First-principles data

DFT-PBEsol gives TaSb2 [C2/m] a crystal density of 10.61 g/cc, an average nearest-neighbor distance of 2.840 Å, a cell length a of 10.23 Å, a cell parameter along the b axis of 3.635 Å, a lattice parameter c of 8.285 Å and a β angle of the conventional unit cell of 120.4 °. Experimentally, it has a = 10.22, b = 3.64, c = 8.29 Å (powder, X-ray diffraction, on the paper's own axes).
DFT-PBEsol predicts that wurtzite aluminum phosphide [P6_3mc] has a crystal density of 2.354 g/cc, an average nearest-neighbor distance of 2.366 Å, a cell length a of 3.860 Å, a lattice parameter c of 6.337 Å and an average of the 4 shortest interatomic distances from the Al site of 2.368 Å. In experiments on AlP (F-43m), the density is 2.42 g/cm³.
DFT-PBEsol gives InAlP2 [P3m1] a crystal density of 3.709 g/cc, an average nearest-neighbor distance of 2.412 Å, a cell length a of 3.999 Å, a lattice parameter c of 6.586 Å and an average of the 4 shortest interatomic distances from the In site of 2.511 Å.
DFT-PBEsol gives Be3 Hg1 Te4 [P-43m] a crystal density of 6.133 g/cc, an average nearest-neighbor distance of 2.504 Å, a cell length a of 5.846 Å, an avg. distance from Hg to its 4 NNs of 2.732 Å and an avg. distance from Be to its 4 NNs of 2.472 Å.
DFT-PBEsol gives Al1 Ga2 N4 Sc1 [P-42m] a crystal density of 4.689 g/cc, an average nearest-neighbor distance of 1.942 Å, a cell length a of 4.579 Å, a lattice parameter c of 4.516 Å and an average of the 4 shortest interatomic distances from the Sc site of 2.055 Å.
DFT-PBEsol gives bct Sn [I4/mmm] a crystal density of 7.505 g/cc, an average nearest-neighbor distance of 3.258 Å, a cell length a of 3.576 Å, a lattice parameter c of 4.106 Å and an average of the 12 shortest interatomic distances from the Sn site of 3.364 Å. When Sn (I4/mmm) is measured, a = 3.182, c = 5.831 Å (diffraction). When Sn (white tin (β, body-centred tetragonal), I41/amd) is measured, the density is 7.3 g/cm³.
DFT-PBEsol gives C1 Mo1 N1 Nb1 [P3m1] a crystal density of 8.535 g/cc, an average nearest-neighbor distance of 2.179 Å, a cell length a of 2.914 Å, a lattice parameter c of 5.684 Å and an average of the 6 shortest interatomic distances from the Mo site of 2.162 Å.
DFT-r2SCAN predicts that TiSiO4 (titanium orthosilicate) [I-4m2] (remark: doubtful: the cell's symmetry or starting geometry may have kept it from a lower structure) has a crystal density of 1.887 g/cc, a cell length a of 5.584 Å and a lattice parameter c of 7.899 Å.
DFT-PBEsol gives Nb2 Ta1 [I4/mmm] a crystal density of 11.56 g/cc, an average nearest-neighbor distance of 2.828 Å, a cell length a of 3.273 Å, a lattice parameter c of 9.832 Å and an average of the 8 shortest interatomic distances from the Nb site of 2.832 Å.
DFT-PBEsol predicts that Pt1 Ru2 [P-3m1] has a crystal density of 15.81 g/cc, an average nearest-neighbor distance of 2.607 Å, a cell length a of 2.694 Å, a lattice parameter c of 6.636 Å and an average of the 12 shortest interatomic distances from the Pt site of 2.735 Å.
DFT-PBEsol gives OsSe2 (osmium diselenide) [Pa-3] a crystal density of 11.02 g/cc, an average nearest-neighbor distance of 2.469 Å, a cell length a of 5.943 Å and an average of the 6 shortest interatomic distances from the Os site of 2.469 Å. When OsSe2 (Pa-3) is measured, a = 5.94 Å (C2 (pyrite type), diffraction).
PBE+D3(BJ) gives SnBr4 (tin tetrabromide) [I4/mmm] a crystal density of 4.583 g/cc, an average nearest-neighbor distance of 2.602 Å, a cell length a of 5.552 Å, a lattice parameter c of 10.31 Å and a mean first-shell distance at the Br site of 2.679 Å. In experiments on SnBr4 (P21/c), the density is 3.7 g/cm³ (298 K).
DFT-PBEsol gives CuAu-ordered InGaP2 [P-4m2] a crystal density of 4.522 g/cc, an average nearest-neighbor distance of 2.417 Å, an avg. distance from In to its 4 NNs of 2.522 Å and an avg. distance from Ga to its 4 NNs of 2.382 Å.
DFT-PBEsol predicts that PdS (palladium sulfide) [P4_2/mmc] has a crystal density of 6.224 g/cc, an average nearest-neighbor distance of 2.314 Å, a cell length a of 3.480 Å, a lattice parameter c of 6.101 Å and an average of the 4 shortest interatomic distances from the S site of 2.314 Å. Experiment gives PdS (P42/m) a density of 6.6 g/cm³ (298 K).
DFT-r2SCAN gives HfTiWC2 [R3m] a crystal density of 11.52 g/cc, an average nearest-neighbor distance of 2.172 Å, a cell length a of 3.121 Å, a lattice parameter c of 22.25 Å and an average of the 6 shortest interatomic distances from the Ti site of 2.202 Å.
DFT-PBEsol predicts that Ga1 Li1 [Fd-3m] has a crystal density of 4.373 g/cc.
DFT-PBEsol gives ZrWAlC [P-6m2] a crystal density of 8.843 g/cc, an average nearest-neighbor distance of 2.346 Å, a cell length a of 3.129 Å, a lattice parameter c of 13.91 Å and an average of the 3 shortest interatomic distances from the Zr site of 2.242 Å.
DFT-PBEsol gives N1 S3 Sc4 [Pm-3m] a crystal density of 3.842 g/cc, an average nearest-neighbor distance of 2.502 Å, a cell length a of 5.005 Å, an avg. distance from S to its 6 NNs of 2.502 Å and an avg. distance from N to its 6 NNs of 2.502 Å.
DFT-PBEsol gives CaF2-type cobalt disilicide (+1.5% strain applied along the [001] axis) a crystal density of 5.082 g/cc, an average nearest-neighbor distance of 2.303 Å, a minimum distance from Si to its nearest neighbors of 2.303 Å, a largest Si–ligand distance in the first coordination shell of 2.303 Å and a mean transverse strain ε_trans of -0.563 %. Measurements on unstrained CoSi2 (cubic, Fm-3m) find a density of 4.9 g/cm³ (298 K).
DFT-PBEsol gives Cu1 In1 Ti2 [I4/mmm] a crystal density of 7.095 g/cc, an average nearest-neighbor distance of 2.790 Å, a cell length a of 3.946 Å, a lattice parameter c of 8.239 Å and an average of the 12 shortest interatomic distances from the In site of 2.832 Å.
DFT-PBEsol gives FeSi-type ruthenium monosilicide a crystal density of 8.313 g/cc, an average nearest-neighbor distance of 2.380 Å, a cell length a of 4.691 Å and an average of the 13 shortest interatomic distances from the Ru site of 2.683 Å. In the lab, RuSi (P213) shows a density of 8.3 g/cm³ (cubic, T^4) and a = 4.73 Å (FeSi type (B20)).
DFT-PBEsol predicts that LiHF2 (lithium bifluoride) [I4/mcm] has a crystal density of 2.477 g/cc, an average nearest-neighbor distance of 1.416 Å, a cell length a of 4.870 Å, a lattice parameter c of 5.194 Å and an average of the 8 shortest interatomic distances from the Li site of 2.233 Å. Measurements on LiHF2 (R-3m) find a density of 2.22 g/cm³.
DFT-r2SCAN predicts that NaN3 [R-3m] (started as R3m) has a crystal density of 1.902 g/cc, an average nearest-neighbor distance of 1.505 Å, a cell length a of 3.589 Å, a lattice parameter c of 15.26 Å and a shortest interatomic distance involving Na of 2.481 Å. Experimentally, it has a density of 1.846 g/cm³ (hexagonal, 293 K) and a = 3.64, c = 15.2 Å (F5_1 type).
DFT-PBEsol gives rock-salt calcium selenide [Fm-3m] a crystal density of 3.914 g/cc, an average nearest-neighbor distance of 2.934 Å, a cell length a of 5.868 Å and an average of the 6 shortest interatomic distances from the Se site of 2.934 Å. Experiment gives CaSe (Fm-3m) a density of 3.8 g/cm³ (cubic, 298 K) and a = 5.91 Å (host lattice for dilute Eu2+ doping).
DFT-PBEsol predicts that Nb1 Rh1 [P4/mmm] has a crystal density of 10.60 g/cc, an average nearest-neighbor distance of 2.769 Å, a cell length a of 2.831 Å, a lattice parameter c of 3.825 Å and an average of the 12 shortest interatomic distances from the Rh site of 2.790 Å. In the lab, it shows a = 2.842, c = 3.809 Å (diffraction).
DFT-PBEsol predicts that ZnO [F-43m] (+0.75% biaxial strain in the (001) plane) has a crystal density of 5.718 g/cc, an average nearest-neighbor distance of 1.973 Å, a minimum distance from Zn to its nearest neighbors of 1.973 Å, a largest Zn–ligand distance in the first coordination shell of 1.973 Å and a strain perpendicular to the (001) plane of -1.186 %. Experimentally, unstrained ZnO (zincite, P63mc) has a density of 5.68 g/cm³ (from specific gravity).
DFT-PBEsol predicts that Ru4 Si3 Ti1 [Im-3m] has a crystal density of 8.819 g/cc, an average nearest-neighbor distance of 2.541 Å, a cell length a of 5.867 Å, an avg. distance from Ti to its 8 NNs of 2.541 Å and an avg. distance from Si to its 8 NNs of 2.541 Å.
DFT-PBEsol predicts that WC-type zirconium monosulfide [P-6m2] has a crystal density of 5.917 g/cc, an average nearest-neighbor distance of 2.612 Å, a cell length a of 3.414 Å, a lattice parameter c of 3.428 Å and an average of the 6 shortest interatomic distances from the Zr site of 2.612 Å. As measured, it has a = 3.446, c = 3.445 Å (powder).
DFT-PBEsol predicts that MgO (magnesium oxide) [Fm-3m] ((110) biaxial strain, ε = +2%) has a crystal density of 3.475 g/cc, an average nearest-neighbor distance of 2.118 Å, a minimum distance from Mg to its nearest neighbors of 2.118 Å, a largest Mg–ligand distance in the first coordination shell of 2.147 Å and a strain perpendicular to the (110) plane of -0.750 %. Experimentally, unstrained MgO (periclase, Fm-3m) has a density of 3.6 g/cm³ (298 K).
DFT-r2SCAN gives La2 S1 Se2 [P-3m1] a crystal density of 5.376 g/cc, an average nearest-neighbor distance of 2.974 Å, a cell length a of 4.822 Å, a lattice parameter c of 7.177 Å and an average of the 4 shortest interatomic distances from the Se site of 2.952 Å.
DFT-PBEsol predicts that Al1 Cu1 Ir2 [P4/mmm] has a crystal density of 15.15 g/cc, an average nearest-neighbor distance of 2.566 Å, a cell length a of 4.191 Å, a lattice parameter c of 2.963 Å and an average of the 12 shortest interatomic distances from the Ir site of 2.699 Å.
DFT-PBEsol predicts that Ca4 O1 S3 [Pm-3m] has a crystal density of 2.750 g/cc, an average nearest-neighbor distance of 2.740 Å, a cell length a of 5.480 Å, an avg. distance from O to its 6 NNs of 2.740 Å and an avg. distance from S to its 6 NNs of 2.740 Å.